DFT results

compound  symmetry  case  functional  volume per atom [Å³ per atom]  observed
Cu2Sr  Fd-3m  -  r2SCAN  19.4  -
TiTaNbC3  P4mm  -  HSE06  10.7  -
wurtzite ZnS  P63mc  +1% biaxial strain in the (10-10) plane  PBEsol  19.4  unstrained ZnS (P63mc): volume 19.81 Å³/atom (diffraction)
AlBN2  Pmn21  (001) plane strained biaxially by -1.5%  r2SCAN  7.9  -
Al7InN5As3  Pm  -  HSEsol  14.6  -
Ni2PtCo2  C2/m  -  r2SCAN  11.7  -
SnZnSr  P63/mmc  -  PET-OMAD-S (machine-learned potential)  27.1  -
CaBa  Cmmm  -  r2SCAN  52.9  -